{"compound": "Fe4MnCoPt4Ni2", "space_group": "P4mm", "system": "1 + 1 superlattice", "method": "DFT (PBEsol)", "V/N [Å³ per atom]": 12.7}
{"compound": "tetragonal Mo2RhCo", "space_group": "I4/mmm, no. 139", "method": "r2SCAN+rVV10", "V/N [Å³ per atom]": 13.5}
{"compound": "rhombohedral CuCNSe", "space_group": "R3m, no. 160", "method": "hybrid DFT (HSE06)", "V/N [Å³ per atom]": 20.5}
{"compound": "trigonal AgPtB", "space_group": "P-3m1, no. 164", "system": "m/n superlattice, m = 4, n = 4", "method": "DFT (PBEsol)", "V/N [Å³ per atom]": 13.0}
{"compound": "monoclinic CuPtCo2O4", "space_group": "P2/c, no. 13", "system": "m/n superlattice, m = 2, n = 2", "method": "DFT (r2SCAN)", "V/N [Å³ per atom]": 10.1}
{"compound": "cubic Y2AgMg", "space_group": "Fm-3m, no. 225", "method": "DFT (r2SCAN)", "V/N [Å³ per atom]": 25.6}
{"compound": "rutile-type ruthenium(IV) oxide", "method": "MACE-MPA-0 (machine-learned potential)", "V/N [Å³ per atom]": 11.0, "experimental value": "volume 10.45 Å³/atom (diffraction)"}
{"compound": "rock-salt SrO", "space_group": "Fm-3m", "method": "MACE-MPA-0+D3(BJ) (machine-learned potential)", "V/N [Å³ per atom]": 17.1, "experimental value": "volume 17.19 Å³/atom (298 K, diffraction)"}
{"compound": "cubic Ti6SnPb", "space_group": "F4_132, no. 210", "system": "m/n superlattice, m = 2, n = 2", "method": "r2SCAN+rVV10", "V/N [Å³ per atom]": 18.0}
{"compound": "tetragonal MnNi2Pd2Cu3", "space_group": "P4mm, no. 99", "system": "m/n superlattice, m = 1, n = 1", "method": "DFT (LDA)", "V/N [Å³ per atom]": 11.6}
{"compound": "Ti4Cu3Ni3", "space_group": "Cmme", "system": "2 + 2 superlattice", "method": "DFT (PBEsol)", "V/N [Å³ per atom]": 12.9}
{"compound": "monoclinic HfZrAl", "space_group": "C2/m, no. 12", "system": "m/n superlattice, m = 2, n = 2", "method": "PET-MAD-S 1.6 (machine-learned potential)", "V/N [Å³ per atom]": 20.2}
{"compound": "tetragonal IrIn2Sn2", "space_group": "P4/nbm, no. 125", "system": "m/n superlattice, m = 2, n = 2", "method": "PET-MAD-S 1.6 (machine-learned potential)", "V/N [Å³ per atom]": 23.7}
{"compound": "D022 NbPd3", "method": "DFT (PBEsol)", "V/N [Å³ per atom]": 15.0, "experimental value": "volume 15.01 Å³/atom (diffraction)"}
{"compound": "tetragonal Ru2CuAl2", "space_group": "I4mm, no. 107", "method": "DFT (r2SCAN)", "V/N [Å³ per atom]": 13.1}
{"compound": "tetragonal ScCo2Ga2", "space_group": "I4/mmm, no. 139", "method": "PET-OMat-S (machine-learned potential)", "V/N [Å³ per atom]": 15.3}
{"compound": "cubic cadmium metasilicate", "space_group": "Pm-3m, no. 221", "method": "DFT (PBEsol)", "V/N [Å³ per atom]": 9.2, "experimental value": "CdSiO3 (P21/c): volume 12.62 Å³/atom (293 K, diffraction)"}
{"compound": "cubic Rb2ZrI6", "space_group": "Fm-3m, no. 225", "method": "hybrid DFT (HSE06)", "V/N [Å³ per atom]": 45.3}
{"compound": "monoclinic YLuBi2O8", "space_group": "C2, no. 5", "system": "m/n superlattice, m = 1, n = 1", "method": "DFT (PBEsol)", "V/N [Å³ per atom]": 12.8}
{"compound": "tetragonal CsSrSb", "space_group": "P4/nmm, no. 129", "method": "PET-OMAD-S (machine-learned potential)", "V/N [Å³ per atom]": 46.1}
{"compound": "orthorhombic ordered Hf1.5Ti1.5Au", "space_group": "Pmmm, no. 47", "system": "m/n superlattice, m = 1, n = 1", "method": "DFT (PBEsol)", "V/N [Å³ per atom]": 18.3}
{"compound": "tetragonal Zr8Rh2FeNi", "space_group": "P42_12, no. 90", "system": "m/n superlattice, m = 2, n = 2", "method": "PET-OMat-S (machine-learned potential)", "V/N [Å³ per atom]": 19.3}
{"compound": "triclinic PTeS2", "space_group": "P1, no. 1", "method": "DFT (PBEsol)", "V/N [Å³ per atom]": 29.1}
{"compound": "CdHgTe2", "space_group": "P3m1", "system": "3 + 3 superlattice", "method": "PET-OMat-S+D3(BJ) (machine-learned potential)", "V/N [Å³ per atom]": 35.0}